Computed values

With r2SCAN+U, we obtain for Na4Mn11O24 (space group C2/m) a density of 3.74 g/cm³ and an energy above competing phases of 25 meV/atom.
With derived from HSE06, and from the study of self-trapping (r2SCAN, with the carrier's self-interaction removed), with any spin-orbit correction, we obtain for Y2MoO6 (space group C2/c) a theoretical band gap, with any spin-orbit shift, less the depth of the self-trapped electron's level of 1.75 eV.
With r2SCAN, we obtain for the (21-30) surface of Ba7I2F12 (space group P-6) a surface energy of 0.4 J/m2.
With HSE06+D3, we obtain for CuSnI3 (space group R-3) a volume of 34 Å³/atom.
Calculations on KTi3Mo10S26 (space group P-6) with r2SCAN (remark: the magnetic order is undecided) yield a largest atomic moment of 0.18 μB, a magnetisation of 0.01 T, a size of the spin polarisation at Fermi level of 93 % and a lead of parallel spins over the best other order of 0.0 meV per magnetic atom.
With RPBE, we obtain for the (0001) surface plane of CsTiTa2S6 (space group P-62m) (slab: large) an adsorption energy of H by RPBE of 0.71 eV.
In experiments on K2C2O4 (Pbam), the formation enthalpy is -1347 kJ/mol (powder, 298.15 K, solution calorimetry). With r2SCAN+rVV10, we obtain for K2C2O4 (space group Pbam) an energy of formation of -1.7 eV/atom.
With r2SCAN, we obtain for the (21-31) surface plane of B3C17 (space group R-3) a surface energy of 2.5 J/m2.
Calculations on K5InMo4O16 (space group C2/c) with r2SCAN yield a bulk modulus of 42 GPa.
With r2SCANh, we obtain for Rb4La4Ta7TcO28 (space group Cm) a volume of 15 Å³/atom.
Calculations on FeAlV2O8 (space group C2/m) with r2SCAN+U yield a bulk modulus of 111 GPa.
Calculations on the (105) surface of Hf5Au10Zn3In2 (space group I4/mmm) with r2SCAN yield a surface energy of 1.3 J/m2.
With optB86b-vdW, we obtain for RbAl2SbTe2 (space group P-4m2) an energy of formation of -0.6 eV/atom.
Calculations on NaLaSiO4 (space group Pnma) with an estimate of Ce³⁺'s light (PBEsol ΔSCF and a learned potential's force constants) yield an estimated Stokes shift of Ce³⁺ of 0.34 eV and an estimated width of each of Ce³⁺'s two emission bands at 300 K of 247 meV.
With r2SCAN+rVV10, we obtain for CdIn10GeTe12Se6 (space group P1) a net moment of 0.0 μB/atom.
With r2SCAN, we obtain for Ti4V2Ga2Ge4C3 (space group Cmc21) a density of 6.04 g/cm³, an energy above competing phases of 53 meV/atom, a cohesive energy of 5.39 eV/atom and a states at Fermi level of 0.30 per eV per atom.